Calculated properties

Rh₃Ni₃MgP₄ [P6̄m2, #187] by DFT-PBEsol => calculated band-gap energy 0.00 eV
Ta₂CaO₄ [Pbcm, #57] by hybrid DFT (HSE06) => calculated band-gap energy 2.13 eV
ordered Ba₀.₈Sr₀.₂ZrO₃ [R3̄m, #166] by hybrid DFT (HSE06) => calculated band-gap energy 4.72 eV
Ag₈MnHf₄O₃₂P₇ [P1, #1] by DFT (r2SCAN) => calculated band-gap energy 1.58 eV
NbLaNaKO₅ [P4/nmm, #129] by DD-r2SCANH with spin-orbit coupling => calculated band-gap energy 6.42 eV
ordered In₀.₅Ga₀.₅O [Pbca, #61] by DFT (r2SCAN) => calculated band-gap energy 0.90 eV
Ta₂₄InY₇N₄₈ [Cm, #8] by r2SCANh => calculated band-gap energy 1.47 eV
ordered Cs₂Mg₀.₁₂₅Hg₀.₈₇₅IBr₃ [Cm, #8] by HSEsol => calculated band-gap energy 3.61 eV
gadolinium oxynitrate [Cmme, #67] by hybrid DFT (HSE06) => calculated band-gap energy 4.63 eV
ordered CuGaTe₀.₅Se₁.₅ [C2, #5] by hybrid DFT (HSE06) => calculated band-gap energy 1.31 eV
NbCoO₄ [C2/m, #12] by evGW0 => calculated band-gap energy 2.19 eV
Ga₈Cd₃Ca₃ [Immm, #71] by DFT (r2SCAN) => calculated band-gap energy 0.00 eV
Au₈Ag₇SrF₃₂ [I422, #97] by PBE0 => calculated band-gap energy 0.00 eV
Ca₁₆Sn₁₅O₄₈C [P1̄, #2] by r2SCANh => calculated band-gap energy 3.47 eV
Sr4Se3S [R-3m] by hybrid DFT (HSE06) => calculated band-gap energy 3.09 eV
ordered CdSe₀.₅S₀.₅ [P4̄m2, #115] by DD-r2SCANH with spin-orbit coupling => calculated band-gap energy 2.05 eV
Zr3CoN [Cmcm] by hybrid DFT (HSE06) => calculated band-gap energy 0.00 eV
Sm2ZnSb4 [P-4m2] by r2SCAN+rVV10 (remark: 4f levels left out) => calculated band-gap energy 0.00 eV
GaAlTe3 [Cc] by DFT (r2SCAN) => calculated band-gap energy 1.02 eV
dysprosium chromite [Pnma, #62] by hybrid DFT (HSE06) (remark: 4f levels left out) => calculated band-gap energy 4.42 eV [experimental value: band gap = 3.28 eV (powder, UV-Vis diffuse reflectance)]
BaCdSe2 [Pnma] by DD-r2SCANH with spin-orbit coupling => calculated band-gap energy 2.50 eV
ZnNdCsTe₃ [Cmcm, #63] by hybrid DFT (HSE06) (remark: 4f levels left out) => calculated band-gap energy 2.09 eV
Ca₅Ge₃ [I4/mcm, #140] by DFT (r2SCAN) => calculated band-gap energy 0.00 eV
MoSc [P4/nmm, #129] by r2SCAN+rVV10 => calculated band-gap energy 0.00 eV